DFT results

Within PBEsol, Au4Mo (C2/m) (ε_biax = +2% in the (010) plane) is found to have a DOS near EF (about ±0.4 eV) of 0.826 states/eV per atom, a maximum local spin moment of 1.441 Bohr magnetons, an elastic strain energy of 4.069 meV per atom and a mean in-plane stress σ∥ (positive = tensile) of 1.773 GPa. AlCo2Mn (P42/mmc) was studied in r2SCAN (remark: doubtful: the average over energy may be far from the value at the Fermi level itself, and can even change the other way), where its DOS near EF (about ±0.4 eV) equals 0.697 states/eV per atom. Mo3TiSe5Te3 (Cm) (ε_biax = +0.75% in the (100) plane) was studied in rev-vdW-DF2, where its DOS near EF (about ±0.4 eV) equals 0.400 states/eV per atom, its elastic strain energy equals 1.095 meV per atom and its mean in-plane stress σ∥ (positive = tensile) equals 1.073 GPa. Within HSE06, C14 Cr2Ti (P63/mmc) (external pressure of 9 GPa) is found to have a DOS near EF (about ±0.4 eV) of 0.423 states/eV per atom. TaZr3Se8 (R-3m) was studied in rVV10+SOC, where its DOS near EF (about ±0.4 eV) equals 0.350 states/eV per atom. Ti4Se6TeS (P1) was studied in r²SCAN+D3(BJ), where its DOS near EF (about ±0.4 eV) equals 0.293 states/eV per atom. Within LDA, VMnFeMg (P42/mmc) (remark: doubtful) is found to have a DOS near EF (about ±0.4 eV) of 1.095 states/eV per atom, a spin polarization P close to the Fermi level of -31.60 % and a maximum local spin moment of 2.609 Bohr magnetons. elemental phosphorus (Pa-3) (external pressure of 4.5 GPa) was studied in LDA (remark: doubtful), where its DOS near EF (about ±0.4 eV) equals 0.337 states/eV per atom. Within r2SCAN, Ti3Rh6SnPb2 (Immm) is found to have a DOS near EF (about ±0.4 eV) of 0.545 states/eV per atom. RuW5Ta6 (Immm) was studied in r2SCAN, where its DOS near EF (about ±0.4 eV) equals 0.535 states/eV per atom, its Hill shear modulus equals 102.8 GPa, its VRH Young's modulus equals 272.7 GPa, its polycrystalline Poisson's ratio ν (Hill average) equals 0.327, its aggregate compressional wave velocity VP equals 4.771 km/s and its transverse elastic wave velocity in the polycrystal equals 2.419 km/s. Experimentally, Cr2GaN (P63/mmc) has an ordered moment of 1.56 μB (for Cr, 6 K, neutron powder diffraction). Within PBEsol, Cr2GaN (R3m) (spins ferromagnetic) is found to have a DOS near EF (about ±0.4 eV) of 1.036 states/eV per atom, a spin polarization P close to the Fermi level of 8.75 % and a maximum local spin moment of 0.298 Bohr magnetons. Within LDA, Sc8AsP3Se4 (R-3m) is found to have a DOS near EF (about ±0.4 eV) of 0.409 states/eV per atom. Within LDA, indium monoantimonide (Cmcm) is found to have a DOS near EF (about ±0.4 eV) of 0.392 states/eV per atom. Nb2SSeTe2 (P3m1) was studied in rVV10, where its DOS near EF (about ±0.4 eV) equals 0.790 states/eV per atom. Within PBEsol, anticotunnite dimagnesium silicide (+1.6% axial strain in the [001] direction) is found to have a DOS near EF (about ±0.4 eV) of 0.244 states/eV per atom, an elastic strain energy of 1.647 meV per atom and a uniaxial stress (+ tensile, − compressive) of 1.551 GPa. Zn3Mn2Hf (P4/mmm) was studied in r2SCAN, where its DOS near EF (about ±0.4 eV) equals 0.498 states/eV per atom and its maximum local spin moment equals 3.977 Bohr magnetons. GaCr2BaO8 (P-3) (FM spin arrangement) was studied in TM, where its DOS near EF (about ±0.4 eV) equals 0.432 states/eV per atom, its spin polarization P close to the Fermi level equals 92.49 % and its maximum local spin moment equals 0.482 Bohr magnetons. ReMo4S9Te (Cm) (biaxially strained by -2.4% in the (001) plane, cell otherwise fixed) was studied in rVV10, where its DOS near EF (about ±0.4 eV) equals 0.448 states/eV per atom, its maximum local spin moment equals 0.000 Bohr magnetons, its elastic strain energy equals 9.838 meV per atom and its mean in-plane stress σ∥ (positive = tensile) equals -3.177 GPa. Within HSE06, Y3ZnGa2 (I4/mmm) is found to have a DOS near EF (about ±0.4 eV) of 0.414 states/eV per atom. Within PBEsol, Ni7PtCoFe3 (Pmmm) (ε_biax = +0.5% in the (001) plane) is found to have a DOS near EF (about ±0.4 eV) of 0.852 states/eV per atom, a spin polarization P close to the Fermi level of -55.38 %, a maximum local spin moment of 2.895 Bohr magnetons, an elastic strain energy of 0.476 meV per atom and a mean in-plane stress σ∥ (positive = tensile) of 1.350 GPa. PtCoIr2 (P4mm) (spin-parallel state) was studied in HSE06, where its DOS near EF (about ±0.4 eV) equals 0.569 states/eV per atom, its spin polarization P close to the Fermi level equals -14.02 % and its maximum local spin moment equals 2.291 Bohr magnetons. Within PBEsol, La8Sb3As2S3 (C2/m) is found to have a DOS near EF (about ±0.4 eV) of 0.382 states/eV per atom. Within r2SCAN, Ru12LaB6 (R-3m) is found to have a DOS near EF (about ±0.4 eV) of 0.711 states/eV per atom, a Hill shear modulus of 108.8 GPa, a VRH Young's modulus of 286.5 GPa, a C11 of 407.2 GPa, a C12 of 195.8 GPa and a C13 of 182.4 GPa. Within r2SCAN, Ag3Au5Al6 (Amm2) is found to have a DOS near EF (about ±0.4 eV) of 0.199 states/eV per atom.